First-principles data

MgC$_{2}$ (0 0 1) in I4/mmm, no. 139, 14.1 Å film | PBE | average nearest-neighbour interatomic distance: 1.571 Å | film thickness (nucleus to nucleus): 12.55 Å | minimum atomic pair distance r$_{min}$: 1.259 Å
3R-TaS$_{2}$ in R3m, no. 160 | PBE+D3(BJ) | lattice parameter along the a axis: 3.300 Å | c: 17.86 Å | calculated density: 7.247 g/cm3 | average nearest-neighbour interatomic distance: 2.466 Å | mean interlayer distance: 5.954 Å; vs measured: a = 3.32, c = 17.94 Å (3-layer polytype, powder X-ray diffraction); TaS2 (trigonal): density = 7.16 g/cm³ (powder, x-ray diffraction)
GaB2As3 in Imm2, (100) surface, 3.6 Å film | r2SCAN | ionization energy: 5.50 eV
ScCdInO4 in R3m, (11-20) surface, 8.5 Å film | r2SCAN | ionization energy: 5.64 eV
GaAlP$_{2}$ in P$\bar{4}$m2, no. 115 | GFN1-xTB (tight binding) | V/N: 21.9 Å³/atom
Cu$_{6}$BrCl$_{5}$ in P31m, no. 157 | LDA | longitudinal sound speed in the polycrystalline material: 4.143 km s⁻¹ | speed of sound (shear waves, polycrystal): 1.401 km s⁻¹ | θ$_{D}$ from elastic constants: 179.3 K
LiI in Fm-3m, (001) surface, 11.8 Å film | RPBE | calculated lowest direct bandgap: 4.626 eV; vs measured: bulk LiI (rock salt, Fm-3m): band gap = 6.1 eV (mostly low-temperature values)
rhombohedral NbNaO$_{3}$ in R3c, no. 161 | PBEsol | V/N: 11.9 Å³/atom; vs measured: volume = 11.93 Å³/atom (84 K, diffraction)
CdCl$_{2}$ in R$\bar{3}$m, no. 166, 2D sheet, 2 layers | vdW-DF-cx (remark: doubtful) | m$_{h}$* (harmonic average over directions): 1.155 m₀
W$_{2}$NbTaS$_{8}$, 2D sheet | PBE | workfunction: 5.88 eV
MgCdZnTe3 in Imm2 | LDA+U | m$_{h}$* (harmonic average over directions): 0.247 m₀
Ga$_{2}$Sc$_{3}$N$_{5}$ (1 0 0) in C2/m, no. 12, 13.5 Å film | PBEsol | average nearest-neighbour interatomic distance: 2.066 Å | film thickness (nucleus to nucleus): 12.41 Å | minimum atomic pair distance r$_{min}$: 1.885 Å